First-principles data

PET-OMat-S (machine-learned potential) run on W3Ge2Si4 (Fmm2) (remark: without LO-TO splitting) finished: highest optical phonon frequency at Γ = 395 cm-1
PBEsol run on K6MnO4 (P63mc), neutral V_Mn, supercell of 44 atoms finished: total spin magnetic moment of the cell = 13 Bohr magnetons, maximum site-projected spin moment = 3.498 Bohr magnetons
PW91 run on HfTa2C3 (P2/m) finished: density of states N(E) averaged over approximately E_F ± 0.4 eV = 0.284 states/eV per atom
HSE06@PBE run on GeSi2 (Imm2) finished: calculated min. direct gap = 1.677 eV
PBEsol run on RuSi2 (Fm-3m) finished: density of states N(E) averaged over approximately E_F ± 0.4 eV = 0.628 states/eV per atom, highest zone-center phonon frequency of the computed cell = 300.1 cm-1
PBE+rVV10L run on CoPd (P-3m1), (10-10) surface, 9.1 Å film finished: density of states N(E) averaged over approximately E_F ± 0.2 eV = 1.030 states/eV per atom, spin polarisation in the vicinity of the Fermi level = -63.35 %, maximum site-projected spin moment = 1.895 Bohr magnetons
r2SCAN run on HfTa2NbC4 (P-1) finished: density of states N(E) averaged over approximately E_F ± 0.4 eV = 0.294 states/eV per atom
HSEsol run on ScAlN2 (P4/mmm), (110) surface, 4.3 Å film finished: CBM depth below vacuum = 2.10 eV
LDA run on Sb2Se2Te (R3m), nanosheet, 2-layer (remark: doubtful) finished: VBM depth below vacuum = 4.88 eV
PET-OMAD-S (machine-learned potential) run on InAl3As4 (Cm) finished: volume per atom = 24.1 A^3/atom
revPBE run on dicobalt phosphide (Pnma) (remark: doubtful) finished: density of states N(E) averaged over approximately E_F ± 0.4 eV = 0.913 states/eV per atom
HSE06 run on HfZrTi2S8 (P3m1), neutral H_i, supercell of 36 atoms (remark: doubtful) finished: total spin magnetic moment of the cell = 0.500 Bohr magnetons, maximum site-projected spin moment = 0.211 Bohr magnetons
PBE run on NiAs-type vanadium monophosphide finished: density of states N(E) averaged over approximately E_F ± 0.2 eV = 0.650 states/eV per atom, mean Fermi velocity ⟨v_F⟩ = 2.335 10⁵ m/s
r2SCAN+D3(BJ)-ATM run on GeSiO4 (P21/c) finished: volume per atom = 8.5 A^3/atom
PET-OMat-S+D3(BJ) (machine-learned potential) run on cadmium(II) telluride finished: volume per atom = 34.7 A^3/atom [lab value: volume = 34.01 Å³/atom (diffraction)]
PBEsol run on HfSiC2 (R3m), In_Si, substituted fraction x = 1/7 finished: a-axis lattice constant = 3.335 Å, lattice constant c = 16.70 Å, mean dopant–neighbour distance over the 4 closest atoms = 2.287 Å, per-atom volume change ΔV/V_0 = 2.697 %